At the SevenNet-0+D3(BJ) (machine-learned potential) level, TiSnPtS6 (space group R3) (remark: doubtful: it relaxed to a cell whose proportions differ from the given one's by over 8%) shows a volume of 19.0 Å³ per atom. According to GFN1-xTB (tight binding), NbMoS₃Se (space group P3m1) (remark: doubtful: it relaxed to a cell whose proportions differ from the given one's by over 8%) has a volume of 17.3 Å³ per atom. At the GGA-PBEsol level, Li₂CdSiSe₃Te (space group Cm) shows a volume of 24.8 Å³ per atom. In experiments on unstrained CaPdF6 (R-3), the volume is 14.18 Å³/atom (diffraction). At the r²SCAN level, CaPdF₆ (space group Fm-3m) ((111) biaxial strain, ε = +1%) shows a volume of 17.8 Å³ per atom. According to HSE, Hf₃ScTi₄As₄ (space group I4mm) has a volume of 17.2 Å³ per atom. At the GGA-PBEsol level, ordered InAs₀.₇₅Sb₀.₂₅ (space group R3m) ((0001) biaxial strain, ε = -1%) shows a volume of 29.3 Å³ per atom. In experiments on TiPt (Pm-3m), the volume is 16.26 Å³/atom (diffraction). According to optB86b-vdW, α-TiPt has a volume of 15.4 Å³ per atom. At the GFN1-xTB (tight binding) level, Sn3Si2 (space group Imm2) (+1% uniaxial strain along [010]) shows a volume of 28.6 Å³ per atom. At the GGA-PBEsol level, BaMgB₂O₅ (space group C2) ((100) biaxial strain, ε = +0.5%) shows a volume of 13.0 Å³ per atom. At the rev-vdW-DF2 level, Li2PbGeSe4 (space group I-42m) shows a volume of 24.7 Å³ per atom. According to SevenNet-0 (machine-learned potential), ordered Ba₀.₅Ca₀.₅Mg (space group C2/m) has a volume of 36.3 Å³ per atom. At the GGA-PBEsol level, LiAg₄Cl₅ (space group I4/m) shows a volume of 19.7 Å³ per atom. According to HISS, CoTe₅ (space group P2/m) (remark: doubtful: it relaxed to a cell whose proportions differ from the given one's by over 8%) has a volume of 29.5 Å³ per atom. At the r2SCAN+D3(BJ) level, Ca3MgO (space group Pm-3m) shows a volume of 24.1 Å³ per atom. At the vdW-DF-C09 level, CaMg₅Se₆ (space group C2/m) (at 4 gigapascals) shows a volume of 20.2 Å³ per atom. According to PET-OMAD-S (machine-learned potential), NbRh₂Pd (space group P4/mmm) has a volume of 14.4 Å³ per atom. According to r²SCAN, ordered Ga₀.₂₅Al₀.₇₅P₀.₇₅Sb₀.₂₅ (space group Cm) (-2% axial strain in the [010] direction) has a volume of 22.3 Å³ per atom. According to PBEsol0+SOC, PbHg₂ZnS₄ (space group I-42m) has a volume of 25.1 Å³ per atom. At the r²SCAN level, Nb₃VSn₂ (space group Amm2) shows a volume of 18.4 Å³ per atom. According to AM05, Ba4SbBiO (space group I4mm) has a volume of 36.3 Å³ per atom. Measurements on Sn (I41/amd) find a volume of 27.05 Å³/atom (diffraction). According to optB88-vdW, beta-Sn (space group I4₁/amd) has a volume of 28.5 Å³ per atom. As measured, unstrained SiC (R3m) has a volume of 10.33 Å³/atom (diffraction). According to GFN1-xTB (tight binding), 4H-SiC ((10-10) biaxial strain, ε = +1.5%) has a volume of 11.6 Å³ per atom. According to HSE06+D3, ScBr2Cl (space group P1) has a volume of 30.4 Å³ per atom. According to PET-MAD-S 1.6 (machine-learned potential), ordered CaSn₀.₅Ge₀.₅As₂ (space group I-4) has a volume of 27.6 Å³ per atom. At the PET-OMAD-S (machine-learned potential) level, SnSi3 (space group R3m) shows a volume of 23.3 Å³ per atom. According to r²SCAN, Ga4N2PAs (space group P3m1) has a volume of 16.1 Å³ per atom. At the GGA-PBEsol level, Zn2Hg2SSeTe2 (space group Cmm2) shows a volume of 27.3 Å³ per atom. At the GGA-PBEsol level, MgAg₂SnS₄ (space group I-4) shows a volume of 23.2 Å³ per atom. Experiment gives WP (Pnma) a volume of 14.39 Å³/atom (diffraction). At the PET-OMAD-S (machine-learned potential) level, MnP-type WP (space group Pnma) shows a volume of 14.3 Å³ per atom. In the lab, unstrained Ag2ZnSiO4 (Pc) shows a volume of 12.98 Å³/atom (diffraction). At the HSE level, Ag₂ZnSiO₄ (space group Pc) ((001) biaxial strain, ε = +3%) shows a volume of 13.5 Å³ per atom. According to BEEF-vdW, YPdAlSi₂ (space group I-4m2) has a volume of 17.2 Å³ per atom. In experiments on unstrained SiO2 (P3221), the volume is 12.56 Å³/atom (diffraction). According to r2SCAN+rVV10, beta-cristobalite SiO₂ (space group I-42d) (+1% axial strain in the [110] direction) has a volume of 14.6 Å³ per atom.